Simulation summary

Formula  Space group  Functional  Formation energy [eV/atom]  experimental value
Mn9Si2B8  Immm  DFT (r2SCAN)  -0.37  -
Ag2SO2  P2_13, cubic  DFT (r2SCAN)  -0.71  -
AcSBr  R-3m, rhombohedral  r2SCAN+rVV10  -2.44  -
WNaO3  R-3c, rhombohedral  DFT (r2SCAN)  -2.29  -
Ga18Se17  C2/m, monoclinic  r2SCAN+rVV10  -0.61  -
LiFeO2 (lithium iron(III) oxide)  Fd-3m, cubic  r2SCANh  -1.98  LiFeO2 (alloy, Fm-3m): formation enthalpy -750.7 kJ/mol (solution calorimetry)